formula & symmetry & system & experiment & functional & remark & result \\
\hline
rhombohedral Ca3NiMnO6 & No. 167 & under biaxial strain of -2.4% in the (11-20) plane & unstrained Ca3NiMnO6 (R-3c): ordered moment 2.2 μB (for Mn, neutron powder diffraction) & LAK & not the ground state & largest on-site spin moment 2.738 μ_B \\
trigonal MnIr3Al2 & No. 164 & +−+− spin arrangement & - & r²SCAN & - & largest on-site spin moment 3.858 μ_B; relative total energy (ferromagnetic start = 0) 44.18 meV per Mn atom \\
tetragonal Sc2MnAuC & No. 123 & - & - & GGA-PBEsol & not the ground state; doubtful & largest on-site spin moment 1.350 μ_B; MAE per atom (> 0 for easy axis) -0.114 meV atom⁻¹; magnetocrystalline anisotropy constant K (K > 0 for an easy axis) -1.214 MJ/m³ \\
Sc3CoPt2 & P4/mmm & at 4 GPa & - & PBEsol+SOC & doubtful & largest on-site spin moment 0.493 μ_B \\
orthorhombic CoTeMoO6 & No. 18 & - & ordered moment 3.13 μB (for Co, 10 K, powder neutron diffraction) & TASK & not the ground state & largest on-site spin moment 2.754 μ_B \\
AgSnZnMnSe4 & C2 & spins parallel & - & HISS & - & largest on-site spin moment 4.297 μ_B \\
tetragonal CsRbMnCl4Br2 & No. 119 & at the lattice parameters of CsKMnCl4Br2 & - & GGA-PBEsol & - & largest on-site spin moment 2.832 μ_B \\
trigonal Ta2WVTe8 & No. 156 & (0001) biaxial strain, ε∥ = +1.6%, ε⊥ = 0 & - & r2SCAN+rVV10 & - & largest on-site spin moment 1.346 μ_B; mean in-plane stress (negative in compression) 2.124 GPa \\
tetragonal C4H12Cl2CoN20 & No. 104 & at 16 gigapascals & - & BLYP+U & - & largest on-site spin moment 2.622 μ_B \\
CsCl-type CoSi & No. 221 & - & - & r2SCAN+SOC & - & largest on-site spin moment 0.939 μ_B; maximum on-site orbital magnetic moment (absolute value) 0.017 μ_B \\
rhombohedral Y2CoWO6 & No. 148 & AFM stacking of FM (10-11) layers & - & HSE & - & largest on-site spin moment 2.039 μ_B \\
monoclinic BaAgCrTe3 & No. 11 & AFM stacking of FM (010) layers & - & GGA-PBEsol & - & largest on-site spin moment 3.053 μ_B; E − E(FM start) 24.43 meV per Cr atom \\